Calculated properties

Task: estimate the DFT-LDA result for orthorhombic Ge₂SeTe in Pmn2₁, no. 31 (-1.2% (010) biaxial strain).
Answer: calculated band gap 0.2 eV

Q: What does HSE06 hybrid DFT give for Pb4Cd2O4BrCl3 in P1 (+1.5% biaxial strain in the (010) plane, other dimensions held)?
A: The calculated band gap is 3.3 eV.

Q: What does DD-r2SCANH give for monoclinic C₁₀H₆Tl₂F₄N₄ in C2/m, no. 12?
A: The calculated band gap is 4.1 eV.

Task: estimate the HSE06 hybrid DFT result for tetragonal Mg₂SnZn₂Te₅ in I4̄m2, no. 119.
Answer: calculated band gap 1.3 eV

Q: What does rev-vdW-DF2 give for hexagonal MoSTe in P6̄m2, no. 187?
A: The calculated band gap is 0.0 eV.

Q: What does HSE06 hybrid DFT give for triclinic YTiAu₆ in P1, no. 1?
A: The calculated band gap is 0.0 eV.

In the lab, ScNbO4 (P2/c) shows a band gap of 4.8 eV (monoclinic wolframite-type, powder, UV-vis diffuse reflectance).
Q: What does evGW@r2SCAN give for wolframite-type scandium niobate in P2/c, no. 13?
A: The calculated band gap is 6.0 eV.

Experiment gives MoC (NaCl type, Fm-3m) a band gap of 0 eV (a metal, no gap).
Task: estimate the HSE06 hybrid DFT result for cubic molybdenum monocarbide in F4̄3m, no. 216.
Answer: calculated band gap 0.0 eV

Q: What does r2SCAN meta-GGA give for C14H18Br2At2N2 in P-1 (-1.5% uniaxial strain along [100])?
A: The calculated band gap is 2.7 eV.

Q: What does MS-PBEl give for tetragonal LaMn₂GeSi in I4mm, no. 107 (+0.5% (001) biaxial strain)?
A: The calculated band gap is 0.0 eV.

Task: estimate the HSE06 hybrid DFT result for tetragonal Rh₅Ni₃ in I4̄m2, no. 119.
Answer: calculated band gap 0.0 eV

Q: What does rev-vdW-DF2 give for trigonal SiP₂O₆F₂ in P3̄, no. 147 (+1.5% (0001) biaxial strain)?
A: The calculated band gap is 6.1 eV.

Experimentally, ZnTe (sphalerite, F-43m) has a band gap of 2.25 eV (at Γ).
Task: estimate the GW (G₀W₀@HSE06) result for hexagonal zinc telluride in P6₄22, no. 181.
Answer: calculated band gap 1.5 eV

When MoP2 (orthorhombic Cmc21) at ambient pressure is measured, the band gap is 0 eV (metallic, no gap).
Q: What does HISS give for orthorhombic molybdenum diphosphide in Cmc2₁, no. 36 (under 6 GPa pressure)?
A: The calculated band gap is 0.0 eV.

Q: What does HSE06 hybrid DFT give for ilmenite NiTiO3 in R-3?
A: The calculated band gap is 4.1 eV.

Q: What does HSE06 hybrid DFT give for ZnAlSbS in R3m (on the lattice of CdAlSbS)?
A: The calculated band gap is 0.6 eV.

Q: What does r2SCAN meta-GGA give for tetragonal Sn₁₃C in I4̄m2, no. 119 (under 1 GPa pressure)?
A: The calculated band gap is 0.0 eV.

Q: What does WC give for Ca2CdTe3 in Immm (on the lattice of Ca2MgTe3)?
A: The calculated band gap is 1.0 eV.

Task: estimate the HSE06 hybrid DFT result for trigonal ScHf₃C₂S₂ in P3m1, no. 156.
Answer: calculated band gap 0.0 eV

Q: What does HLE17 give for orthorhombic SnGeSeTe in Pmmm, no. 47 (under 2 GPa pressure)?
A: The calculated band gap is 0.0 eV.

Task: estimate the DFT (PBEsol) result for orthorhombic HfNb₂Ga₄ in Immm, no. 71.
Answer: calculated band gap 0.0 eV

Q: What does rVV10 give for monoclinic C₄H₉PO₄S in Pc, no. 7 (under uniaxial strain of +3% in the [001] direction, other dimensions fixed)?
A: The calculated band gap is 3.8 eV.

In the lab, unstrained YCuO2 (phase not stated) shows an optical gap of 3.5 eV.
Task: estimate the GW (G₀W₀@PBE) result for 3R-YCuO₂ (-1.2% (101̄0) biaxial strain).
Answer: calculated band gap 3.7 eV

Task: estimate the HSE12s result for orthorhombic chromium antimonate in Cmmm, no. 65.
Answer: calculated band gap 3.3 eV

Q: What does rSCAN give for tetragonal RuIn₃ in P4₂/mnm, no. 136?
A: The calculated band gap is 0.3 eV.

Q: What does DFT-LDA give for tetragonal Pt₂Ag₃ in I4/mmm, no. 139 (cell parameters taken from Pt₂Pd₃)?
A: The calculated band gap is 0.0 eV.

Q: What does HSE06 hybrid DFT give for tetragonal TiPt₂Al₅ in I4/mmm, no. 139 (ε_[100] = +1.2%, uniaxial)?
A: The calculated band gap is 0.0 eV.

Task: estimate the DFT (PBEsol) result for triclinic Y₂SnTe₄ in P1, no. 1 (P1 site ordering).
Answer: calculated band gap 0.4 eV

Task: estimate the DFT (PBEsol) result for monoclinic CsVSe₂ in C2/c, no. 15 (opposite spins on successive (010) layers).
Answer: calculated band gap 0.0 eV

Q: What does HSE06 hybrid DFT give for monoclinic potassium pentaselenide in C2/m, no. 12?
A: The calculated band gap is 1.6 eV.

Q: What does HISS give for MnAlB in C2/m (+3.6% biaxial strain in the (001) plane, other dimensions held)?
A: The calculated band gap is 0.8 eV.

Task: estimate the r2SCAN meta-GGA result for monoclinic TaNb₂Ni₂Al₇ in Cm, no. 8 (ε_[010] = +1.5%, uniaxial).
Answer: calculated band gap 0.0 eV